Simulation summary

formula; space group; case; theory; remark; result; measured
LiNbO3; C2/m; -; GGA-PBE; -; harmonic average of the effective mass of holes over crystal directions 1.492 m0; -
SnGeSi₆; #111; at a pressure of 1 GPa; GGA-PBE; -; "unit-cell parameter a 5.621 angstrom; lattice parameter c 5.628 angstrom; ρ_calc 3.360 g/cm3; average distance from each atom to its closest neighbor 2.412 angstrom; minimum first-shell coordination distance d_min of Sn 2.542 angstrom; maximum distance from Sn to its first-shell neighbors 2.542 angstrom"; -
GeHf₅N₈; #82; -; HSE06@PBE; -; calculated lowest direct bandgap 3.151 eV; -
HgZrN₂; #166; -; MACE-MPA-0 (machine-learned potential); -; min. optical phonon freq. at Γ (imag. as negative) -57.92 cm^-1; -
PbZnS₂; #156; -; GGA-PBEsol; -; me* 0.41 m0; -
CuAu-type InGaP₂; -; -; MACE-MPA-0 (machine-learned potential); without LO-TO splitting; ω_max(Γ) 326 cm^-1; InGaP2 (alloy, F-43m): highest zone-centre phonon 372 cm⁻¹ (infrared transmission)
Y₂TaNbO₈; #5; -; r²SCAN; -; me* 3.53 m0; -
W₄Ni₂B; #227; -; GGA-PBE; -; maximum spin magnetic moment on a single atom 0.000 Bohr magnetons; -